{"formula": "monoclinic Ir1 O4 Sc1", "sg": "P2/c", "xc": "DFT-r2SCAN", "largest atomic moment [μB]": 0.70, "magnetisation [T]": 0.00, "size of the spin polarisation at Fermi level [%]": 0.00, "lead of parallel spins over the best other order [meV per magnetic atom]": -25}
{"formula": "tetragonal Ca1 Gd1 O2", "sg": "I4₁/amd", "xc": "DFT-r2SCAN", "largest atomic moment [μB]": 6.95, "magnetisation [T]": 0.00, "size of the spin polarisation at Fermi level [%]": 0.00, "lead of parallel spins over the best other order [meV per magnetic atom]": -27}
{"formula": "Ta2VO6", "sg": "P42/mnm", "xc": "r2SCAN+rVV10", "largest atomic moment [μB]": 2.04, "magnetisation [T]": 0.00, "lead of parallel spins over the best other order [meV per magnetic atom]": -17}
{"formula": "orthorhombic Al1 Fe2 Ho1", "sg": "Pmma", "xc": "DFT-r2SCAN", "remark": "4f moments left out; the magnetic order is undecided", "largest atomic moment [μB]": 2.47, "magnetisation [T]": 0.72, "size of the spin polarisation at Fermi level [%]": 11, "lead of parallel spins over the best other order [meV per magnetic atom]": 3}
{"formula": "monoclinic La1 Mn1 O6 Sb1 Sr1", "sg": "P2₁", "xc": "DFT-r2SCAN", "largest atomic moment [μB]": 4.11, "magnetisation [T]": 0.00, "lead of parallel spins over the best other order [meV per magnetic atom]": -24}
{"formula": "triclinic As1 Bi1 Mn1 O5", "sg": "P-1", "xc": "r2SCAN+U", "largest atomic moment [μB]": 4.22, "magnetisation [T]": 0.00, "lead of parallel spins over the best other order [meV per magnetic atom]": -4}
{"formula": "orthorhombic Ga1 Li1 Ni2 O4", "sg": "Cmmm", "xc": "r2SCAN+U", "largest atomic moment [μB]": 1.66, "magnetisation [T]": 0.00, "lead of parallel spins over the best other order [meV per magnetic atom]": -119}
{"formula": "PtVO4", "sg": "I41md", "xc": "r2SCAN+U+rVV10", "largest atomic moment [μB]": 0.87, "magnetisation [T]": 0.00, "lead of parallel spins over the best other order [meV per magnetic atom]": -4}
{"formula": "C14 TiZn2", "sg": "P63/mmc", "xc": "DFT-r2SCAN", "largest atomic moment [μB]": 1.09, "magnetisation [T]": 0.36, "size of the spin polarisation at Fermi level [%]": 5, "lead of parallel spins over the best other order [meV per magnetic atom]": 51}
{"formula": "tau-manganese aluminum", "xc": "DFT-r2SCAN", "largest atomic moment [μB]": 3.16, "magnetisation [T]": 0.00, "size of the spin polarisation at Fermi level [%]": 0.00, "lead of parallel spins over the best other order [meV per magnetic atom]": -48, "observed": "MnAl (phase not stated): saturation magnetisation 0.704 T; MnAl (τ, P4/mmm): ordered moment 1.94 μB (for Mn)"}
{"formula": "orthorhombic Mn1 Ni5", "sg": "Cmmm", "xc": "DFT-r2SCAN", "largest atomic moment [μB]": 3.54, "magnetisation [T]": 1.24, "size of the spin polarisation at Fermi level [%]": 49, "lead of parallel spins over the best other order [meV per magnetic atom]": 54}
{"formula": "orthorhombic Fe4 O5", "sg": "Cmcm", "xc": "DFT-r2SCAN", "remark": "the magnetic order is undecided", "largest atomic moment [μB]": 3.68, "magnetisation [T]": 0.58, "size of the spin polarisation at Fermi level [%]": 24, "lead of parallel spins over the best other order [meV per magnetic atom]": -96}
{"formula": "monoclinic La1 Ni1 O4", "sg": "P2₁/c", "xc": "DFT-r2SCAN", "largest atomic moment [μB]": 0.79, "magnetisation [T]": 0.00, "lead of parallel spins over the best other order [meV per magnetic atom]": -16}
{"formula": "B2 CoAl", "sg": "Pm-3m", "xc": "DFT-r2SCAN", "largest atomic moment [μB]": 0.59, "magnetisation [T]": 0.00, "size of the spin polarisation at Fermi level [%]": 0.00, "lead of parallel spins over the best other order [meV per magnetic atom]": -21}
{"formula": "tetragonal La2 Mn2 O3 Se2", "sg": "I4/mmm", "xc": "DFT-r2SCAN", "largest atomic moment [μB]": 3.92, "magnetisation [T]": 0.00, "lead of parallel spins over the best other order [meV per magnetic atom]": -172, "observed": "ordered moment 4.5 μB (tetragonal layered, for Mn, neutron powder diffraction)"}
{"formula": "hexagonal Eu1 Ge3", "sg": "P6₃/mmc", "xc": "DFT-r2SCAN", "largest atomic moment [μB]": 6.78, "magnetisation [T]": 0.00, "size of the spin polarisation at Fermi level [%]": 0.00, "lead of parallel spins over the best other order [meV per magnetic atom]": -13}
{"formula": "monoclinic Ba4 Fe1 Nb1 O8", "sg": "P2₁/c", "xc": "DFT-HSE06", "remark": "the magnetic order is undecided", "largest atomic moment [μB]": 3.72, "magnetisation [T]": 0.00, "lead of parallel spins over the best other order [meV per magnetic atom]": 0.0}
{"formula": "gamma-cobalt(II) metavanadate", "sg": "P-1", "xc": "DFT-HSE06", "remark": "the magnetic order is undecided", "largest atomic moment [μB]": 2.61, "magnetisation [T]": 0.35, "observed": "saturation moment per atom 0.3222 μB (powder, in a saturating field, 2 K, magnetisation isotherm); CoV2O6 (C2/m): ordered moment 4.77 μB (for Co, including a large orbital part, at 4 K, by neutron diffraction, on a powder)"}
{"formula": "La2Co17", "sg": "R-3m", "xc": "DFT-r2SCAN", "largest atomic moment [μB]": 1.97, "magnetisation [T]": 1.33, "size of the spin polarisation at Fermi level [%]": 69, "lead of parallel spins over the best other order [meV per magnetic atom]": 92}
{"formula": "triclinic Ag1 F6 Mn1", "sg": "P-1", "xc": "DFT-r2SCAN", "remark": "the magnetic order is undecided", "largest atomic moment [μB]": 2.37, "magnetisation [T]": 0.23, "lead of parallel spins over the best other order [meV per magnetic atom]": -31}
{"formula": "orthorhombic Ca2 Nb1 O4", "sg": "Pbam", "xc": "DFT-r2SCAN", "largest atomic moment [μB]": 0.41, "magnetisation [T]": 0.00, "lead of parallel spins over the best other order [meV per magnetic atom]": -30}
{"formula": "tetragonal Fe1 Mg1 Pt6", "sg": "P4/mmm", "xc": "DFT-r2SCAN", "largest atomic moment [μB]": 3.56, "magnetisation [T]": 0.46, "size of the spin polarisation at Fermi level [%]": 17, "lead of parallel spins over the best other order [meV per magnetic atom]": 29}
{"formula": "triclinic Cu1 O8 V2 Zn2", "sg": "P-1", "xc": "r2SCAN+U+rVV10", "largest atomic moment [μB]": 0.68, "magnetisation [T]": 0.00, "lead of parallel spins over the best other order [meV per magnetic atom]": -7}
{"formula": "orthorhombic Co1 Fe1 P1", "sg": "Pnma", "xc": "DFT-r2SCAN", "largest atomic moment [μB]": 2.15, "magnetisation [T]": 0.776, "size of the spin polarisation at Fermi level [%]": 42, "lead of parallel spins over the best other order [meV per magnetic atom]": 33}